According to vdW-DF3-opt1, orthorhombic CuIrB in Fdd2, no. 43 has a density of states within about 0.4 eV of the Fermi energy of 0.231 states/eV per atom. At the DFT-HSE06 level, the (100) facet of orthorhombic barium zinc oxysulfide in Pca2_1, no. 29 (12.5 Å thick film) shows an electron affinity of 1.73 eV. At the r2SCAN+SOC level, the V_S^{0} defect (next to 2 Ti and 1 W) in orthorhombic MoTiW2S8 in Pmm2, no. 25 (periodic cell with 24 atoms) (remark: doubtful: the average over energy may be far from the value at the Fermi level itself, and can even change the other way) shows a density of states within about 0.4 eV of the Fermi energy of 0.155 states/eV per atom. According to r2SCAN+D3(BJ), monoclinic ordered GaSe0.75S0.25 in Cm, no. 8 has a ρ of 4.808 g cm⁻³, a mean nearest-neighbour distance of 2.405 angstrom, a cell parameter a of 32.41 angstrom, a lattice constant b of 3.709 angstrom, a unit-cell parameter c of 6.422 angstrom and a conventional unit-cell parameter β of 101.4 °. At the WC level, the (100) facet of orthorhombic trinickel aluminide in Pmmn, no. 59 (4.0 Å thick film) (remark: doubtful: it includes the strain energy of another functional's geometry) shows a surface energy of 2.11 J m⁻². Experiment gives bulk As2Te3 (monoclinic, C2/m) a band gap of 1.0 eV (0 K). At the HISS+SOC level, a freestanding sheet of rhombohedral arsenic telluride (1L nanosheet) shows a computed lowest direct bandgap of 0.995 eV and a harmonic mean of the directional hole effective masses of 0.385 mₑ. Measurements on Co3Ti (Pm-3m) find a volume of 11.38 Å³/atom (diffraction). According to MACE-MPA-0 (machine-learned potential), γ′-Co3Ti has an atomic volume of 11.7 A^3/atom. At the LAK level, orthorhombic Al5GaP3Sb3 in Pmm2, no. 25 (remark: doubtful: it includes the strain energy of another functional's geometry) shows a ΔHf of -0.42 eV per atom.